First-principles data

Compound & Symmetry & System & experimental value & Theory & Calculated energy gap [eV] \\
\hline
wurtzite HgTe & - & - & HgTe (zincblende, F-43m): band gap = 0.0 eV (298 K, zero-gap, direct) & DFT-HSE06 & 0.00 \\
(11$\bar{2}$0)-oriented As$_2$CaLaPd$_2$ surface & P$\bar{3}$m1, No. 164 & film 4.3 angstroms in thickness & - & DFT-HSE06 & 0.00 \\
(110)-oriented Ru$_3$Ti$_5$ surface & P4/mmm, No. 123 & film 8.6 angstroms in thickness & - & DFT-r2SCAN & 0.00 \\
ClH$_4$InNa$_2$O$_4$ & P4/nmm, No. 129 & - & - & GW (G0W0@r2SCAN) & 6.43 \\
(110)-oriented NbO$_4$Ru surface & I4$_1$md, No. 109 & film 9.6 angstroms in thickness & - & DFT-PBEsol & 0.00 \\
(010)-oriented AgBiSe$_3$Sr surface & P2$_1$/m, No. 11 & film 4.2 angstroms in thickness & - & DFT-HSE06 & 2.46 \\
(110)-oriented MgSe$_3$Y$_2$ surface & I4/mmm, No. 139 & film 11.2 angstroms in thickness & - & HSE12s & 0.00 \\
Rb2CdCl2Br2 & I4/mmm & - & - & HSEsol & 3.92 \\
(110)-oriented Fe$_3$Ta$_2$Zr surface & P4/mmm, No. 123 & film 8.6 angstroms in thickness & - & PBEsol+DMFT & 0.00 \\
BiBrMnSe$_2$ & - & (001) surface slab, thickness ~13 Å, Sb replacing the outermost Bi atoms & - & PBEsol+DMFT & 0.83 \\
Br$_2$Cd & C2/m, No. 12 & - & Br2Cd (R-3m): band gap = 4.47 eV & HSE06+D3 & 4.08 \\
Ge$_2$Hf$_2$Ni$_4$Si$_2$Zr & Imm2, No. 44 & - & - & DFT-r2SCAN & 0.00 \\
B$_4$V$_3$ & Immm, No. 71 & - & - & DFT-HSE06 & 0.00 \\
CoFe$_2$MnNi$_2$Pd$_2$Pt$_4$ & Pm, No. 6 & - & - & DFT-r2SCAN & 0.00 \\
SnSi3 & Imm2 & (010) surface, 13.2 Å film, hydrogen-capped & - & DFT (LDA) & 0.33 \\
SSe$_3$SnV & Pm, No. 6 & - & - & DFT-r2SCAN & 0.00 \\
(10$\bar{1}$0)-oriented Cd$_2$HgO$_3$ surface & R$\bar{3}$m, No. 166 & film 5.9 angstroms in thickness & - & DFT-HSE06 & 1.05 \\
Ti4Ru5Al & P4/mmm & (101) surface, 6.0 Å film & - & DFT-HSE06 & 0.00 \\
(100)-oriented CoNiPd surface & C2/m, No. 12 & film 5.3 angstroms in thickness & - & HISS & 0.00 \\
NbWPd2Si2 & P21/m & - & - & DFT-HSE06 & 0.00 \\
Ca2AgGaN & P21/m & (001) surface, 22.1 Å film & - & DFT-HSE06 & 0.00 \\
ZrPd5Zn4 & P4/mmm & (110) surface, 8.5 Å film & - & DFT-r2SCAN & 0.00 \\
(100)-oriented B$_2$Fe$_2$N$_3$Y$_3$ surface & I4/mmm, No. 139 & film 3.4 angstroms in thickness & - & optB86b-vdW+SOC & 0.00 \\
ordered RuSi$_{0.5}$Ge$_{0.5}$ & P2$_1$, No. 4 & - & RuSi0.5Ge0.5 (alloy, P213): band gap = 0.2 eV (electrical transport) & DFT-r2SCAN & 0.19 \\